Calculated properties

At the HSE06 hybrid DFT level, YScAg$_3$ (Cmcm) shows a formation energy of -0.3 eV/atom. At the TM level, Pd$_2$SSe (P$\bar{4}$m2) shows a formation energy of -0.2 eV/atom. At the vdW-DF-cx level, GaSb$_4$P$_2$As$_3$ (Imm2) (remark: doubtful: it includes the strain energy of another functional's geometry) shows a formation energy of 0.3 eV/atom. According to HSE06 hybrid DFT, MnAu$_5$ (Cmmm) has a formation energy of -0.2 eV/atom. According to RPA@r2SCAN, SrCdH$_2$O$_2$F$_2$ (Pm) has a formation energy of -2.2 eV/atom. At the r2SCAN meta-GGA level, In$_4$PSb$_3$ (P3m1) shows a formation energy of -0.2 eV/atom. At the r2SCAN+rVV10 level, Ni$_3$As$_2$O$_8$ (P$\bar{1}$) (remark: doubtful: it includes the strain energy of another functional's geometry) shows a formation energy of -1.3 eV/atom. In experiments on Ni3As2O8 (phase not stated), the formation enthalpy is -1849.3 kJ/mol (298.15 K). According to DFT (PBEsol), SnGe2SiO8 (Cmmm) has a formation energy of -2.0 eV/atom. At the PET-OMat-S (machine-learned potential) level, Pb$_4$SSe$_2$Te (P$\bar{4}$m2) shows a formation energy of -0.4 eV/atom. At the HSE06 hybrid DFT level, TaW$_2$Ge$_6$ (C222) (remark: doubtful: it includes the strain energy of another functional's geometry) shows a formation energy of 0.0 eV/atom. At the LAK level, CaMg$_2$Al$_2$ (I4/mmm) (remark: doubtful: it includes the strain energy of another functional's geometry) shows a formation energy of -0.1 eV/atom. According to RPA@r2SCAN, wurtzite AlAs has a formation energy of -0.7 eV/atom. In experiments on AlAs (F-43m), the formation enthalpy is -28 kcal/mol. At the BEEF-vdW level, Ca$_2$ZnO$_3$ (C2/m) shows a formation energy of -2.4 eV/atom. At the rev-vdW-DF2 level, Ti$_2$Cu$_3$ (C2/m) (remark: doubtful: it includes the strain energy of another functional's geometry) shows a formation energy of -0.1 eV/atom. Experimentally, Ti2Cu3 (P4/nmm) has a formation enthalpy of -46.8 kJ/mol (calorimetry). At the r2SCAN meta-GGA level, monoclinic SnHgLi₂SSe₃ (Cm) shows a formation energy of -0.8 eV/atom. At the WC level, Ta$_4$GaInC$_2$ (P$\bar{6}$m2) (remark: doubtful: it includes the strain energy of another functional's geometry) shows a formation energy of -0.5 eV/atom. According to optB88-vdW, KLi$_2$Bi (Pmmn) has a formation energy of -0.5 eV/atom. At the PBEsol+D3(BJ) level, In$_4$N$_2$PAs (R3m) (remark: doubtful: it includes the strain energy of another functional's geometry) shows a formation energy of 0.1 eV/atom. At the r2SCAN meta-GGA level, Au3Ag2In (P-6m2) (remark: doubtful: it includes the strain energy of another functional's geometry) shows a formation energy of 0.0 eV/atom. According to PET-MAD-S 1.6 (machine-learned potential), CsKHgF$_6$ (P3m1) has a formation energy of -2.0 eV/atom. According to WC, Al2S3 (I41md) (remark: doubtful: it includes the strain energy of another functional's geometry) has a formation energy of -1.1 eV/atom. In the lab, Al2S3 (P61) shows a formation enthalpy of -724 kJ/mol (single crystal, 298 K). At the MACE-MPA-0 (machine-learned potential) level, Pb$_2$GeSiO$_8$ (C2/m) shows a formation energy of -1.5 eV/atom. At the TM level, Sc$_2$Hf$_2$O$_7$ (C2/m) (remark: doubtful: it includes the strain energy of another functional's geometry) shows a formation energy of -3.5 eV/atom. At the DFT-LDA level, Co$_2$Al$_2$Si (P$\bar{3}$m1) shows a formation energy of -0.6 eV/atom. According to OFR2, YRhPtZn (F$\bar{4}$3m) has a formation energy of -0.7 eV/atom. At the HSE06 hybrid DFT level, InAl$_2$Ga$_4$P$_4$Sb$_3$ (Cm) shows a formation energy of -0.4 eV/atom. At the r2SCAN+rVV10 level, NiFeSe2 (P-4m2) (remark: not the ground state; doubtful) shows a formation energy of -0.3 eV/atom. At the DFT-LDA level, Y$_6$Cu$_2$AlIn$_3$ (I4mm) (remark: doubtful: it includes the strain energy of another functional's geometry) shows a formation energy of -0.4 eV/atom. At the DFT-LDA level, Sn$_2$As$_2$STe$_4$ (P$\bar{3}$m1) (remark: doubtful: it includes the strain energy of another functional's geometry) shows a formation energy of -0.2 eV/atom. At the PET-MAD-S 1.6 (machine-learned potential) level, Ti$_2$Ru$_3$P$_2$ (R3m) shows a formation energy of -0.8 eV/atom. At the r2SCAN-L level, ZrPt$_2$Se$_6$ (P$\bar{3}$m1) (remark: doubtful: it includes the strain energy of another functional's geometry) shows a formation energy of -0.8 eV/atom. At the SCAN level, ZrTi$_5$O$_3$ (P31m) (remark: doubtful: it includes the strain energy of another functional's geometry) shows a formation energy of -2.0 eV/atom.